First-principles data

Q: What does r²SCAN give for kotulskite (PdTe) [P63/mmc]?
A: The formation energy is -0.4 eV per atom.
Experimentally, it has a formation enthalpy of -0.2 eV/atom (298 K).

Task: estimate the HSE06+D3 result for Cs3Be2AsS2 [C2/m].
Answer: calculated band gap 2.7 eV

Q: What does r²SCAN give for Ti4AuAl11 [I4/mmm]?
A: The formation energy is -0.5 eV per atom.

Q: What does r²SCAN give for Mo2FeAl3 [R-3m]?
A: The spin polarisation of the current, negative for the minority spin is -10 %, the lowest plasma frequency of any direction is 3.27 eV, the highest plasma frequency of any direction is 3.87 eV, the resistivity times mean free path is 14.1 10⁻¹⁶ Ω m², the resistivity times mean free path, along the best axis is 12.9 10⁻¹⁶ Ω m² and the resistivity times mean free path, along the worst axis is 17.1 10⁻¹⁶ Ω m².

Task: estimate the HSE06 result for In2(CN2)3 [R-3c].
Answer: magnetic moment 0.0 μB per atom

Task: estimate the r²SCAN result for NbAsS2 [P-3m1].
Answer: bulk modulus 34 GPa

Q: What does PBEsol, at the ground state's structure give for Rb2GdScO4 [Pbcm]?
A: The estimated depth of Ce³⁺'s 5d level below the conduction band is 0.34 eV.

Q: What does r2SCAN+rVV10 give for the (110) Cs3RbPtTe surface [Pmn21]?
A: The surface energy is 0.3 J/m².

Task: estimate the r²SCAN result for Rb2Ag2HfTe4 [P42/mcm].
Answer: density 5.57 g/cm³, energy above competing phases -18 meV/atom and cohesive energy 3.41 eV/atom

Task: estimate the r²SCAN result for Ni3Ga2Ge [P-3m1].
Answer: magnetic moment 0.0 μB per atom

Task: estimate the r²SCAN result for La2LuThN4 [P2/m].
Answer: magnetic moment 0.0 μB per atom

Q: What does r²SCAN give for the (110) Nb3Co2NiSi3 surface [Pnma]?
A: The surface energy is 2.8 J/m².

Q: What does r²SCAN give for GdIn3Ga8F36 [P3]?
A: The calculated band gap is 5.2 eV.

Q: What does r²SCAN give for Re5Al8 [I4/m]?
A: The bulk modulus is 196 GPa.

Q: What does r²SCAN give for Al3O4(OH) [Cc]?
A: The electronic permittivity by r2SCAN is 3.00.

Q: What does the study of doping limits (r2SCAN, against HSE06's band edges) give for ordered In0.75Al0.25As [Amm2]?
A: The p-type doping limit above the valence-band top is -0.41 eV and the n-type doping limit below the conduction-band bottom is -0.85 eV.

Q: What does r²SCAN give for La2O3 [R-3m]?
A: The formation energy is -3.7 eV per atom.
Measurements on La2O3 (P-3m1) find a formation enthalpy of -1792 kJ/mol (powder, 298.15 K, assessed combustion and solution calorimetry).

Q: What does HSE06 give for brannerite-type MgV2O6 [C2/m]?
A: The calculated band gap is 4.2 eV.

Task: estimate the r²SCAN result for Y5Ru3 [P4/ncc].
Answer: shear modulus 32 GPa and Young's modulus 84 GPa

Q: What does r²SCAN give for the (101) Pd2AuTl surface [P4/mmm]?
A: The surface energy is 1.1 J/m².

Task: estimate the r²SCAN result for a neutral vacancy on the N sublattice (VN) in Li2Mg2Hf3N6 [C2/m] (N-rich growth conditions).
Answer: formation energy 4.3 eV

Task: estimate the r2SCAN+rVV10 result for KAlTeSe [Fmmm].
Answer: bulk modulus 26 GPa

Q: What does r2SCAN+rVV10 give for PbHfO3 [Pbam]?
A: The magnetic moment is 0.0 μB per atom.

Q: What does r²SCAN give for SmCoGa5 [P4/mmm]?
A: The volume is 17 Å³ per atom.